Within r2SCAN meta-GGA, orthorhombic Li$_{2}$ZnTiO$_{4}$ [Pmn2$_{1}$] is found to have a ΔH$_{f}$ of -2.54 eV/atom.
Within r2SCAN meta-GGA, orthorhombic Cs$_{2}$LuAgC$_{6}$ [Imm2] is found to have a magnetization M of 0.00 μB/atom.
Within r2SCAN+rVV10, rhombohedral Fe$_{4}$GeTe$_{2}$ [R$\bar{3}$m] is found to have a calculated energy band gap of 0.00 eV.
Within r2SCAN+U, orthorhombic Mn$_{3}$Pd$_{2}$F$_{10}$ [Pnnm] is found to have a calculated direct gap E$_{g}$^dir of 1.32 eV.
When LaTe2 (P4/nmm) is measured, the volume is 31.74 Å³/atom (diffraction). Within DFT (PBE), tetragonal lanthanum ditelluride [P4/nmm] is found to have a volume of 32.3 Å³ per atom.
Within r2SCAN+rVV10, hexagonal hafnium(III) fluoride [P6$_{3}$/mcm] is found to have a crystal density of 6.92 g/cm³, an energy relative to competing phases of 545 meV per atom, a cohesive energy of the solid of 5.65 eV/atom and a DOS(E$_{F}$) of 0.04 per eV per atom.
Within the RPA on formation and cohesion (on PBEsol's orbitals), orthorhombic indium(II) sulfide [Pnnm] is found to have an atomisation energy per atom within the random phase approximation (RPA) of 3.16 eV/atom.
monoclinic Si$_{2}$O$_{3}$(OH)$_{2}$·2H$_{2}$O [Cc] was studied in r2SCAN+rVV10, where its calculated direct gap E$_{g}$^dir equals 6.05 eV.
Within DFT (PBE), MnFePt2 [Pmmm] is found to have a ΔH$_{f}$ of -0.33 eV/atom.
Within r2SCAN+D4, triclinic As$_{4}$O$_{4}$Cl$_{12}$ [P$\bar{1}$] is found to have a magnetization M of 0.00 μB/atom.
cubic K$_{2}$HgS [Fm$\bar{3}$m] was studied in r2SCAN meta-GGA, where its calculated energy band gap equals 2.37 eV.
Within r2SCAN meta-GGA, Ga2IrO6 [P42/mnm] is found to have a volume of 10.2 Å³ per atom.
Within r2SCAN meta-GGA, hexagonal KPuO$_{2}$(CO$_{3}$) [P6$_{3}$/mmc] is found to have a crystal density of 5.58 g/cm³ and a cohesive energy of the solid of 5.69 eV/atom.
tetragonal Ca$_{4}$ScSbSe$_{4}$ [I4/m] was studied in vdW-DF3-opt2, where its volume equals 25.5 Å³ per atom.
Co3C [Pnma] was studied in r2SCAN meta-GGA, where its calculated energy band gap equals 0.00 eV.
Within rev-vdW-DF2, trigonal lithium zirconium nitride [P$\bar{3}$m1] is found to have a ΔH$_{f}$ of -1.28 eV/atom.